First-principles data

* NiHfF6 in R-3: r2SCAN+U convex hull distance ΔE_hull 13 meV/atom, density 5.15 g/cm3, formation enthalpy with spin-orbit coupling -3.408 eV per atom
* Ca₂SrSe₃ in Immm: r2SCAN+rVV10 (remark: without LO-TO splitting) highest optical phonon frequency at Γ 208 cm⁻¹
* MgSi₂B₁₂ in Pnma, electron transport: r2SCAN + spin-orbit coupling thermopower at 900 K for a doping level of 1e+18 cm⁻³ -671 μV/K, thermopower at 900 K for a doping level of 1e+19 cm⁻³ -473 μV/K, thermopower at 900 K for a doping level of 1e+20 cm⁻³ -279 μV/K, thermopower at 900 K for a doping level of 1e+21 cm⁻³ -118 μV/K
* trigonal selenium in P3₁21: r2SCAN (remark: signs depend on the cell's orientation) second-harmonic generation coefficient d11 187 pm/V
* YBi3V4O16 in C222, electrons: r2SCAN + spin-orbit coupling thermopower at 600 K for a doping level of 1e+18 cm⁻³ -737 μV/K, thermopower at 600 K for a doping level of 1e+19 cm⁻³ -538 μV/K, thermopower at 600 K for a doping level of 1e+20 cm⁻³ -340 μV/K, thermopower at 600 K for a doping level of 1e+21 cm⁻³ -140 μV/K
* copper(II) pyrovanadate in P1̄, at 300 K: r2SCAN phonon thermal conductivity in the a direction inside one 100 nm grain 2.7 W/m·K, intragranular κ_lat along the b axis (grain size 100 nm) 1.8 W/m·K, κL along c in a single 100 nm grain 2.1 W/m·K
* pentaniobium trisilicide in I4/mcm: r2SCAN cell volume per atom 16.1 Å³/atom [expt.: volume 16.03 Å³/atom (diffraction)]
* ScTeO₃F in Pnna: r2SCAN (remark: without LO-TO splitting) highest optical phonon frequency at Γ 829 cm⁻¹
* Al₂CaGe₂ in P3̄m1, mobile holes (h⁺): r2SCAN + spin-orbit coupling (remark: The undoped crystal's own electrons and holes change the coefficient by 10 μV/K or more up to 10²⁰ per cm³ at 300 K, up to 10²⁰ at 600 K and up to 10²⁰ at 900 K, and the second set's often at heavier doping and lower temperature too. Those values, of which some even have their sign reversed, hang on the overlap, and on giving electrons and holes the same relaxation time. r2SCAN can close a real gap. HSE06 gives these bands no gap) thermopower at 900 K for a doping level of 1e+18 cm⁻³ -68 μV/K, thermopower at 900 K for a doping level of 1e+19 cm⁻³ -66 μV/K, thermopower at 900 K for a doping level of 1e+20 cm⁻³ -37 μV/K, thermopower at 900 K for a doping level of 1e+21 cm⁻³ 71 μV/K
* Zn₂MgP₂ in P3̄m1, mobile holes (h⁺): r2SCAN + spin-orbit coupling (remark: The undoped crystal's own electrons and holes change the coefficient by 10 μV/K or more up to 10¹⁸ per cm³ at 900 K, and the second set's often at heavier doping and lower temperature too. Those values hang on the gap, and on giving electrons and holes the same relaxation time. r2SCAN usually makes a gap too narrow. HSE06 gives these bands a gap of 1.22 eV) thermopower at 600 K for a doping level of 1e+18 cm⁻³ 644 μV/K, thermopower at 600 K for a doping level of 1e+19 cm⁻³ 447 μV/K, thermopower at 600 K for a doping level of 1e+20 cm⁻³ 254 μV/K, thermopower at 600 K for a doping level of 1e+21 cm⁻³ 90 μV/K
* MnYGeO₅ in P1̄, at 300 K: r2SCAN+U phonon frequency below which 50% of the heat is carried for a grain size of 100 nm 88 cm⁻¹, phonon frequency below which 90% of the heat is carried for a grain size of 100 nm 333 cm⁻¹
* ordered Hg₀.₂₅Zn₀.₇₅S in P4̄3m: r2SCAN (remark: signs depend on the cell's orientation) electronic contribution to the electro-optic coefficient r41 -2.19 pm/V
* HfCu₄Te₄ in I4̄2m: r2SCAN+rVV10 and r2SCAN elastic tensor component C11 86.1 GPa, elastic tensor component C12 43.4 GPa, elastic tensor component C13 46.3 GPa, elastic tensor component C33 97.2 GPa, elastic tensor component C44 33.3 GPa, elastic tensor component C66 40.2 GPa
* iodic acid in P2₁2₁2₁, mobile holes (h⁺): HSE06 + spin-orbit coupling thermopower at 900 K for a doping level of 1e+18 cm⁻³ 781 μV/K, thermopower at 900 K for a doping level of 1e+19 cm⁻³ 583 μV/K, thermopower at 900 K for a doping level of 1e+20 cm⁻³ 385 μV/K, thermopower at 900 K for a doping level of 1e+21 cm⁻³ 194 μV/K
* Lu3Ga5O12 in Ia-3d: r2SCAN ε(0) 13.2
* calcite-type gallium borate: r2SCAN rms vibrational amplitude of gallium along a single axis at T = 298 K 0.057 Å, rms vibrational amplitude of boron along a single axis at T = 298 K 0.061 Å, rms vibrational amplitude of oxygen along a single axis at T = 298 K 0.064 Å